Computed values

At the HSE06 level, Fe substituting for Si in ZnIn2SiO6 in R-3 (1 in 4) (remark: doubtful) shows a calculated largest energy gap near the Fermi level of 3.214 eV.

At the r2SCAN+rVV10 level, Ca substituting for Zn in Zn2SiO4 in I-42d (1 in 8) shows a calculated largest energy gap near the Fermi level of 3.457 eV and a calculated occupied-unoccupied gap of 3.457 eV. In experiments on undoped Zn2SiO4 (willemite, R-3), the band gap is 5.4 eV.

According to TASK, CuPN2 in I-42d, No. 122 has a calculated largest energy gap near the Fermi level of 2.363 eV and a calculated occupied-unoccupied gap of 2.363 eV.

According to HSE06, the N_O defect (site 3 of 3) in ReCs3O5 in Cmcm, No. 63 (on 1 of 20 sublattice sites) has a calculated largest energy gap near the Fermi level of 3.400 eV, a calculated occupied-unoccupied gap of 3.400 eV, a net magnetic moment of the simulation cell (spin only) of 1 μB and a highest spin magnetic moment among all atomic sites of 0.693 μB.

At the HSE06 level, Au substituting for Al (6-fold site) in theta-Al2O3 in C2/m (1 in 12) (remark: doubtful) shows a calculated largest energy gap near the Fermi level of 3.080 eV. Experiment gives undoped Al2O3 (θ, C2/m) a band gap of 7.4 eV.

At the DD-r2SCANH level, α-MoO3 shows a calculated largest energy gap near the Fermi level of 3.856 eV and a calculated occupied-unoccupied gap of 3.856 eV. Experiment gives it a band gap of 3.2 eV (orthorhombic alpha-MoO3).

According to r2SCAN+D3(BJ), K2GeSe3 in P-1 has a calculated largest energy gap near the Fermi level of 2.067 eV and a calculated occupied-unoccupied gap of 2.067 eV.

According to LDA+U, the C_O defect (site 3 of 4) in VTaO5 in Pnma, No. 62 (on 1 of 20 sublattice sites) has a calculated largest energy gap near the Fermi level of 0.773 eV and a calculated occupied-unoccupied gap of 0.773 eV.

At the DD-r2SCANH level, Pd substituting for Ca in cubic CaSiO3 perovskite in Pm-3m (1 in 8) (remark: doubtful: the cell's symmetry or starting geometry may have kept it from a lower structure) shows a calculated largest energy gap near the Fermi level of 4.121 eV and a calculated occupied-unoccupied gap of 2.848 eV.

At the HSE06 level, the B_Ga defect (site 1 of 3) in Al2Ga2PAs3 in Cm, No. 8 (with 25% boron) shows a calculated largest energy gap near the Fermi level of 1.804 eV and a calculated occupied-unoccupied gap of 1.804 eV.

At the HISS level, Pt4Ti4GeSi3 in I-42m, No. 121 shows a calculated largest energy gap near the Fermi level of 1.900 eV and a calculated occupied-unoccupied gap of 1.900 eV.

At the MN12-SX level, the I_Cl defect (site 1 of 2) in NiCs2BrCl5 in I4mm, No. 107 (with 20% iodine) (remark: doubtful) shows a calculated largest energy gap near the Fermi level of 2.080 eV.

According to HSE06, the Al_Zn defect (site 2 of 2) in Zn2Be2MgS5 in R3m, No. 160 (on 1 of 6 sublattice sites) has a calculated largest energy gap near the Fermi level of 3.601 eV and a calculated occupied-unoccupied gap of 0.000 eV.

According to r2SCAN, S substituting for O (site 1 of 3) in LaScGeO5 in C2/c (5% S) has a calculated largest energy gap near the Fermi level of 3.062 eV and a calculated occupied-unoccupied gap of 3.062 eV.

At the DD-r2SCANH level, a neutral Sn vacancy in Cs2SnBr4I2 in I4/mmm (36-atom cell) shows a calculated largest energy gap near the Fermi level of 2.417 eV and a calculated occupied-unoccupied gap of 2.417 eV. Measurements on Cs2SnBr4I2 (alloy, Fm-3m) find an optical gap of 1.63 eV (film, UV-vis-NIR absorption edge).

At the optPBE-vdW level, In2SrBa2As4 in P-1, No. 2 shows a calculated largest energy gap near the Fermi level of 0.212 eV and a calculated occupied-unoccupied gap of 0.212 eV.

At the DD-RSH-CAM level, the Cu_i× defect in Al2SnO4 in Ama2, No. 40 (cell size N_atoms = 42) shows a calculated largest energy gap near the Fermi level of 3.179 eV, a calculated occupied-unoccupied gap of 1.974 eV, a net magnetic moment of the simulation cell (spin only) of 1 μB and a highest spin magnetic moment among all atomic sites of 0.136 μB.

At the r2SCAN+rVV10 level, LaSr2SbO6 in P21/c, No. 14 shows a calculated largest energy gap near the Fermi level of 4.520 eV and a calculated occupied-unoccupied gap of 4.520 eV.

At the HSE06 level, a neutral Ge-on-Se antisite (site 2 of 7) in SnGe7Se7Te in Pm (32-atom cell) shows a calculated largest energy gap near the Fermi level of 0.395 eV and a calculated occupied-unoccupied gap of 0.395 eV.

At the HSE06 level, 4H-Ge in P63/mmc, No. 194 shows a calculated largest energy gap near the Fermi level of 0.709 eV and a calculated occupied-unoccupied gap of 0.709 eV.

At the PBEsol level, the Cs_K defect in Pb2K2Ge2O7 in P-3, No. 147 (on 1 of 6 sublattice sites) shows a calculated largest energy gap near the Fermi level of 3.027 eV and a calculated occupied-unoccupied gap of 3.027 eV.

At the HSE06 level, the Se_Mg defect in antifluorite Mg2C (with 6.25% selenium) shows a calculated largest energy gap near the Fermi level of 0.794 eV and a calculated occupied-unoccupied gap of 0.794 eV.

At the r2SCAN+D4 level, the F_Cl defect in Cu2Te2O5Cl2 in P-4, No. 81 (on 1 of 8 sublattice sites) (remark: not the ground state) shows a calculated largest energy gap near the Fermi level of 1.127 eV and a calculated occupied-unoccupied gap of 1.127 eV.

At the optB88-vdW level, the O_N defect (next to 5 Al and 1 Ga) in Al5Ga2N7 in C2/m, No. 12 (with 14.3% oxygen) shows a calculated largest energy gap near the Fermi level of 2.195 eV and a calculated occupied-unoccupied gap of 0.000 eV.